DFT results

| Crystal | Space group | Theory | Remark | Result | measured |
|---|---|---|---|---|---|
| CsO | I4/mmm | r2SCAN+U | - | net magnetization 0.00 μB per atom | - |
| tetragonal LaZrAs (lanthanum zirconium arsenide) | I4/mmm, no. 139 | r2SCAN | - | mass per unit volume 6.77 g/cm3; decomposition energy ΔEd (compound minus competing phases) 93 meV atom⁻¹; cohesive energy 5.30 eV atom⁻¹; DOS at EF 0.55 per eV per atom | - |
| tetragonal NaGa2F7 (sodium gallium fluoride) | I4/mmm, no. 139 | r2SCAN | - | computed energy gap 4.12 eV | - |
| trigonal Cs2Fe4O9 (cesium iron oxide) | P-3m1, no. 164 | r2SCAN+U | - | maximum magnetic moment on an individual atom 3.57 μB; spontaneous magnetization 0.00 T | - |
| Na2S2O8 | P-1 | HSE06 | - | computed lowest direct bandgap 6.35 eV | - |
| witherite (barium carbonate) | Pnma, no. 62 | r2SCAN+rVV10 | - | average volume per atom 14.9 Å³ per atom | volume = 15.22 Å³/atom (diffraction) |
| CuF2 | Pbcn | r2SCAN+D4 | - | enthalpy of formation -1.82 eV atom⁻¹ | CuF2 (P21/c): formation enthalpy = -543 kJ/mol (298 K) |
| monoclinic Mn3O2F2 | C2/m, no. 12 | r2SCAN+U | - | average volume per atom 12.8 Å³ per atom | - |
| Cs2NaBi | Fm-3m | r2SCAN+rVV10 | - | average volume per atom 47.8 Å³ per atom | - |
| orthorhombic PbEuZr2O6 (lead europium zirconium oxide) | Imm2, no. 44 | r2SCAN | - | mass per unit volume 7.58 g/cm3; decomposition energy ΔEd (compound minus competing phases) 47 meV atom⁻¹; cohesive energy 6.47 eV atom⁻¹ | - |
| tetragonal BaCu2As4 (barium copper arsenide) | I4/mmm, no. 139 | r2SCAN | - | mass per unit volume 5.92 g/cm3; cohesive energy 3.44 eV atom⁻¹; DOS at EF 0.26 per eV per atom | - |
| tetragonal LiTlZn2O4 (lithium thallium zinc oxide) | I-42m, no. 121 | r2SCAN | - | enthalpy of formation -1.43 eV atom⁻¹ | - |
| β-strontium aluminate | P6322, no. 182 | PBE | - | net magnetization 0.00 μB per atom | - |
| monoclinic La2YMnO6 (lanthanum yttrium manganese oxide) | P21/c, no. 14 | r2SCAN+rVV10 | the magnetic order is undecided | net magnetization 0.40 μB per atom | - |
| RbCo2O3 | Cc | r2SCAN+U+rVV10 | - | maximum magnetic moment on an individual atom 2.72 μB; spontaneous magnetization 0.14 T; energy by which FM order is favored over the best competing order -137.4 meV per magnetic atom | - |
| tetragonal Bi2CoFeO6 (bismuth cobalt iron oxide) | P4mm, no. 99 | PBEsol | - | mass per unit volume 8.21 g/cm3 | - |
| cubic Ba2InPuO6 (barium indium plutonium oxide) | Fm-3m, no. 225 | r2SCAN | - | average volume per atom 15.6 Å³ per atom | - |
| cubic Rb2NaYH6 (rubidium sodium yttrium hydride) | Fm-3m, no. 225 | PBE | - | mass per unit volume 2.54 g/cm3; cohesive energy 2.30 eV atom⁻¹ | - |
| triclinic Lu2Hf5O13 (lutetium hafnium oxide) | P1, no. 1 | PBE | - | enthalpy of formation -3.47 eV atom⁻¹ | - |
| KLaTiTcO6 | P1 | r2SCAN | - | net magnetization 0.00 μB per atom | - |
| hexagonal ordered W0.75Mo0.25C | P-6m2, no. 187 | r2SCAN | - | computed energy gap 0.00 eV | - |
| Ag3TeBr | R3 | r2SCAN+rVV10 | - | mass per unit volume 7.13 g/cm3; decomposition energy ΔEd (compound minus competing phases) 34 meV atom⁻¹; cohesive energy 2.90 eV atom⁻¹ | - |
| tetragonal intermetallic RhPtCu2Zn4 | I4/mmm, no. 139 | r2SCAN | - | mass per unit volume 10.88 g/cm3; cohesive energy 3.43 eV atom⁻¹; DOS at EF 0.283 per eV per atom | - |
| orthorhombic Fe3GeN4 | Pmn21, no. 31 | r2SCAN | - | enthalpy of formation -0.11 eV atom⁻¹ | - |
| tetragonal intermetallic CoNi3Pt4 | P4/mmm, no. 123 | r2SCAN | - | net magnetization 0.81 μB per atom | - |
| monoclinic Ir2SiS3 | P21, no. 4 | HSE06 | - | computed lowest direct bandgap 1.45 eV | - |
| tetragonal FeCa2BaTe4I | I4/mcm, no. 140 | PBE | - | net magnetization 0.00 μB per atom | - |
| tetragonal LaIrGe3 (lanthanum iridium germanide) | I4mm, no. 107 | r2SCAN | - | enthalpy of formation -0.77 eV atom⁻¹ | - |
| Rb2CoMnO4 | I-4 | r2SCAN | - | maximum magnetic moment on an individual atom 2.86 μB; spontaneous magnetization 0.00 T; Fermi-level spin polarization magnitude 100 %; energy by which FM order is favored over the best competing order -297 meV per magnetic atom | - |
| hexagonal Sb2Te | P-3m1, no. 164 | r2SCAN+rVV10 | - | net magnetization 0.00 μB per atom | - |
| Nb3Mn | Pm-3n | PBE | - | enthalpy of formation 0.02 eV atom⁻¹ | - |
| orthorhombic ScOCl (scandium oxychloride) | Pmmn, no. 59 | r2SCAN | - | computed lowest direct bandgap 4.78 eV | - |